compound & space group & case & theory & remark & result & expt. \\
\hline
orthorhombic HfSi2O6 & C222 & under +1.8% shear between [100] and [010] & HSE06@PBE & - & calculated smallest direct gap 7.017 eV & - \\
trigonal Al3As2Sb & P3m1 & - & PET-OMat-S (machine-learned potential) & - & shear modulus (Hill average) 33.96 GPa; Young's modulus (Hill average) 85.47 GPa; elastic constant C11 107.8 GPa; elastic constant C12 35.32 GPa; elastic constant C13 30.47 GPa; elastic constant C33 122.8 GPa & - \\
rhombohedral CrNbCN & R3m & under +4.5% shear between [11-20] and [1-100] & DFT (PBE) & - & mean distance to the nearest neighbour 2.081 Å; shortest distance from Cr to its first shell of neighbours 1.998 Å; longest distance from Cr to its first shell of neighbours 2.302 Å & - \\
orthorhombic manganese(III) phosphate & Cmcm & -2% (001) biaxial strain & DFT (PBEsol) & - & magnetic moment 0.67 μB/atom & - \\
cubic perovskite rubidium magnesium fluoride & Pm-3m & - & DFT (PBEsol) & - & density 4.133 g/cm³; mean distance to the nearest neighbour 2.199 Å; lattice constant a 4.061 Å; mean distance from the Mg site to its 6 nearest neighbours 2.031 Å & - \\
orthorhombic aluminum antimonide & Cmcm & - & DFT (PBE) & - & density 5.134 g/cm³; mean distance to the nearest neighbour 2.811 Å; lattice constant a 5.658 Å; lattice constant b 6.481 Å; lattice constant c 5.248 Å; shortest distance from Al to another atom 2.811 Å & AlSb (cubic, F-43m): density 4.26 g/cm³ (298 K) \\
trigonal Al2GaNP2 & P3m1 & - & PET-OMAD-S+D3(BJ) (machine-learned potential) & - & lowest optical phonon at the zone centre (negative if imaginary) 78.00 cm⁻¹ & - \\
monoclinic Ga5P4As & Cm & - & HSE06@PBE & - & calculated band gap 2.15 eV & Ga5P4As (alloy, F-43m): band gap 2.2 eV (300 K) \\
trigonal Zn2SSe & P3m1 & - & DFT (PBEsol) & - & lattice constant a 3.885 Å; lattice constant c 19.09 Å; density 4.826 g/cm³; mean distance to the nearest neighbour 2.357 Å; shortest distance from Zn to its first shell of neighbours 2.317 Å; longest distance from Zn to its first shell of neighbours 2.449 Å & - \\
orthorhombic HfZr3N4 & Cmmm & under +2.25% shear between [100] and [001] & DFT (PBEsol) & - & density of states within about 0.2 eV of the Fermi level 0.331 states/eV per atom; energy relative to the unstrained cell 4.503 meV/atom; shear stress 5.502 GPa & - \\
tetragonal Ta4PBr & P4mm & - & DFT (PBE) & doubtful & lattice constant c 10.60 Å & - \\
tetragonal SrPbZr2O6 & I-42m & - & DFT (PBEsol) & doubtful & hole mass (harmonic mean over directions) 1.661 m_e & - \\